| crystal | space group | case | theory | remark | result | measured |
|---|---|---|---|---|---|---|
| GaIr$_4$Fe$_3$ | P4/mmm, tetragonal | - | DFT-PBEsol | - | formation energy -0.04 eV per atom | - |
| Ni$_3$Co | I4/mmm, tetragonal | - | WC | - | density of states within about 0.2 eV of the Fermi level 1.296 states/eV per atom; mean Fermi velocity 2.557 10⁵ m/s; spin polarisation near the Fermi level -74.40 %; largest spin moment on one atom 1.741 μB | Ni3Co (alloy, Fm-3m): ordered moment 1.9 μB (for Co, neutron diffuse scattering) |
| ZnAgGe | F-43m, cubic | - | vdW-DF3-opt1 | without LO-TO splitting | highest zone-center phonon frequency 167 cm⁻¹ | - |
| TiZr$_2$Y$_3$N$_6$ | C2/m, monoclinic | - | PET-OMAD-S (machine-learned potential) | - | transverse speed of sound in a polycrystal 4.732 km/s; elastic Debye temperature 673.2 K | - |
| ZnSn$_2$SSe$_2$ | P3m1, trigonal | - | PET-MAD-S 1.6 (machine-learned potential) | - | formation energy -0.47 eV per atom | - |
| ZnMg$_3$O$_4$ | R-3m, rhombohedral | +1.6% strain along [1-100], no Poisson relaxation | DFT-PBEsol | - | lowest optical phonon at the zone centre (negative if imaginary) 117.8 cm⁻¹ | - |
| Al$_2$In$_2$NP$_3$ | Pmm2, orthorhombic | uniaxial [010] strain of -3% | hybrid DFT (HSE06) | - | lattice constant a 3.877 Å; lattice constant b 7.432 Å; lattice constant c 5.440 Å; density 4.137 g/cm³; mean distance to the nearest neighbour 2.195 Å; shortest distance from P to its first shell of neighbours 2.356 Å | - |
| SrGeSO$_6$ | P312, trigonal | - | DFT (r2SCAN) | doubtful | hole mass (harmonic mean over directions) 4.868 m_e | - |
| GaIn4P2As3 | Imm2 | +3% biaxial strain in the (001) plane, other dimensions held | DFT-PBEsol | - | lowest optical phonon at the zone centre (negative if imaginary) 46.16 cm⁻¹ | - |
| NaLi2As | Fm-3m | - | DFT-PBEsol | without LO-TO splitting | highest zone-center phonon frequency 331 cm⁻¹ | - |
| Mg2CoPtCu4 | I4/mmm | - | PBEsol+SOC | not the ground state | density of states within about 0.2 eV of the Fermi level 0.513 states/eV per atom; largest spin moment on one atom 1.043 μB; largest orbital moment on one atom, in size 0.095 μB | - |
| ZnHgMg$_2$Te$_2$S$_2$ | Fmm2, orthorhombic | - | DFT (r2SCAN) | - | mean electron effective mass 0.17 electron masses | - |